First-principles data

* Ruddlesden-Popper Sr2TiO4 in I4/mmm, on the r2SCAN structure: DD-r2SCANH with spin-orbit coupling calculated band gap 4.31 eV; vs experimental value: band gap 3.5 eV (powder, UV-Vis against BaSO4)
* PbBi2S4 in Pnma: vdW-DF2 (remark: it relaxed far from the starting structure) lattice constant a 12.701 Å, lattice constant b 4.186 Å, lattice constant c 15.278 Å; vs experimental value: a = 11.79, b = 4.1, c = 14.59 Å (diffraction, on the paper's own axes)
* B2 NiGa in #221: LDA energy of formation -0.43 eV/atom; vs experimental value: formation enthalpy -89.7 kJ/mol, or -0.465 eV per atom (give or take 0.02, by high-temperature direct synthesis calorimetry)
* wurtzite GaN in P63mc: PBE0 static permittivity 9.5; vs experimental value: static permittivity 8.9 (wurtzite, 298 K)
* cubic Laves phase GdAl2: revPBE+D3 volume 19.5 Å³/atom
* Ba2InSbSe5 in #36: optB88-vdW lattice constant a 4.339 Å, lattice constant b 19.154 Å, lattice constant c 13.204 Å; vs experimental value: a = 4.305, b = 18.968, c = 13.034 Å (153 K, X-ray diffraction, on the paper's own axes)
* berndtite (tin(IV) sulfide) in #164: MACE-MPA-0 (a learned potential that was trained on PBE), at its own relaxed structure and not DFT's volume 24.7 Å³/atom
* lanthanum oxysulphate in #15: r2SCAN+rVV10 volume 13.6 Å³/atom